In the lab, unstrained BP (F-43m) shows a volume of 11.68 Å³/atom (diffraction). vdW-DF3-opt2 predicts that wurtzite BP (-0.8% uniaxial strain along [11-20]) has an average volume per atom of 11.6 Å³ per atom. PBEsol gives rhombohedral Hf2C in R-3m a density of states N(E) averaged over approximately EF ± 0.2 eV of 0.549 states/eV per atom, an average vF of 3.910 10⁵ m/s, a Drude plasma energy ħω_p averaged over directions of 4.133 eV, an ωp (basal plane) of 4.328 eV, a Drude plasma energy ħω_p along the c axis of 3.713 eV and a ρ0λ averaged over transport directions of 13.67 10⁻¹⁶ Ω m². PBEsol predicts that rhombohedral Cd2Zn5O7 in R3m has an average volume per atom of 12.9 Å³ per atom. r2SCAN predicts that monoclinic ZrTaSn2S4Se4 in C2/m (remark: doubtful: it includes the strain energy of another functional's geometry) has a ΔH_mix relative to ZrSnS2Se2 (P-3m1) and TaSnS2Se2 (P-3m1) of 1.610 meV atom⁻¹. PET-OMAD-S (machine-learned potential) predicts that hexagonal InAlO2 in P6_3/mmc has a VRH shear modulus G of 96.76 GPa, a VRH Young's modulus of 241.8 GPa, an elastic modulus C11 of 311.4 GPa, an elastic modulus C12 of 112.3 GPa, an elastic modulus C13 of 43.11 GPa and an elastic modulus C33 of 429.6 GPa. r2SCAN predicts that rhombohedral Ga4PBiSb2 in R3m has a heat of formation of -0.18 eV per atom. HSE06 predicts that monoclinic Nb2Ti2CN3 in P2/m (on the lattice of Nb2Mo2CN3) has a density of states N(E) averaged over approximately EF ± 0.2 eV of 0.377 states/eV per atom. r2SCAN gives tetragonal In2AlBSb4 in P-42m a density of states N(E) averaged over approximately EF ± 0.4 eV of 0.068 states/eV per atom and a largest normal-mode wavenumber at the simulation cell's Brillouin-zone center of 446.7 cm⁻¹. PBEsol gives cubic Mg3Ca in Pm-3m a resistivity ρ at 300 K of 8.1 μΩ·cm. LDA gives rock-salt BaO in Fm-3m (+4.5% shear strain between [001] and [110]) a ΔE vs. the undeformed cell of 4.568 meV atom⁻¹ and a shearing stress (τ) of 1.598 GPa. HSE06 gives tetragonal AgCuZnSiSe4 in I-4 a lowest optical-branch frequency at the BZ center (negative for an imaginary mode) of 50.41 cm⁻¹. r2SCAN predicts that monoclinic CsKAs2O4 in C2 (on the lattice of CsKSb2O4) has a mean nearest-neighbour distance of 2.031 Å and an average of the 4 shortest interatomic distances from the As site of 1.981 Å.